Calculated properties

Task: estimate the PET-OMat-S (machine-learned potential) result for rutile CrO2 (P42/mnm) (remark: not the ground state).
Answer: volume 10.0 Å³/atom
Experimentally, it has a volume of 9.50 Å³/atom (diffraction).

Task: estimate the GGA-PBEsol result for MnCo2 (Fd-3m).
Answer: volume 11.6 Å³/atom

Task: estimate the DFT-LDA result for MgGa2SnO6 (P-3m1) (remark: doubtful: it relaxed to a cell whose proportions differ from the given one's by over 8%).
Answer: volume 11.2 Å³/atom

Task: estimate the rVV10 result for Ge2H12B2N2 (P21/c).
Answer: volume 9.6 Å³/atom

Q: What does SevenNet-l3i5 (machine-learned potential) give for Ru3Ni3Ge2Si2 (Cm) (-0.5% biaxial strain in the (010) plane)?
A: The volume is 14.3 Å³/atom.

Q: What does MS-PBEl give for Hf2SnO (Fdd2)?
A: The volume is 18.0 Å³/atom.

Task: estimate the rVV10 result for Hf4Se5S3 (Pm) (Pm order with 33% unlike pairs).
Answer: volume 24.9 Å³/atom

Task: estimate the DFT-LDA result for N (R-3c).
Answer: volume 15.5 Å³/atom

Task: estimate the GGA-PBEsol result for MnFe5Pd2 (Pmmm).
Answer: volume 12.6 Å³/atom

Q: What does GGA-PBEsol give for Fe4SiGe3 (Cm) (spins alternating (010) planes)?
A: The volume is 12.6 Å³/atom.

Task: estimate the HSE06 hybrid DFT result for CsInMo2O8 (P-3m1) (+2.4% uniaxial strain along [11-20]).
Answer: volume 20.8 Å³/atom

Q: What does GGA-PBEsol give for ZrTaGaC (P-3m1)?
A: The volume is 15.2 Å³/atom.

Q: What does GGA-PBEsol give for Cr2BiTe6 (P-31m) (spins alternating (11-20) planes)?
A: The volume is 27.4 Å³/atom.

Q: What does MEAM (force field) give for Pb (Im-3m) (-0.5% uniaxial strain along [001])?
A: The volume is 27.7 Å³/atom.
Experiment gives unstrained Pb (Fm-3m) a volume of 30.32 Å³/atom (diffraction).

Q: What does SevenNet-l3i5 (machine-learned potential) give for LiYbCd (P-6m2)?
A: The volume is 26.0 Å³/atom.

Task: estimate the HSE06+D3 result for C6H6N2O5 (P21/c).
Answer: volume 10.0 Å³/atom
Experiment gives it a volume of 10.14 Å³/atom (150 K, diffraction).

Q: What does GGA-PBEsol give for Ba3SrNb2O9 (P-3m1) (-1.2% uniaxial strain along [11-20])?
A: The volume is 15.4 Å³/atom.
In the lab, unstrained Ba3SrNb2O9 (P63/mmc) shows a volume of 16.33 Å³/atom (diffraction).

Q: What does LAK give for RuCu2 (P-3m1)?
A: The volume is 13.1 Å³/atom.

Task: estimate the vdW-DF2 result for MgZrO3 (P4mm).
Answer: volume 15.4 Å³/atom

Task: estimate the GGA-PBEsol result for TaMoNiAl9 (R3) (at 10 GPa).
Answer: volume 14.1 Å³/atom

Q: What does PET-OMat-S (machine-learned potential) give for YCrCo6 (P4/mmm)?
A: The volume is 12.4 Å³/atom.

Q: What does r2SCAN+D3(BJ) give for Sb3Te4 (R-3m) (at 3 GPa)?
A: The volume is 29.9 Å³/atom.

Q: What does HSE06 hybrid DFT give for Ca3Ga2O6 (I4/mmm)?
A: The volume is 12.3 Å³/atom.

Q: What does PET-MAD-S 1.6 (machine-learned potential) give for Ge2Mg2S3Te (Cm)?
A: The volume is 21.8 Å³/atom.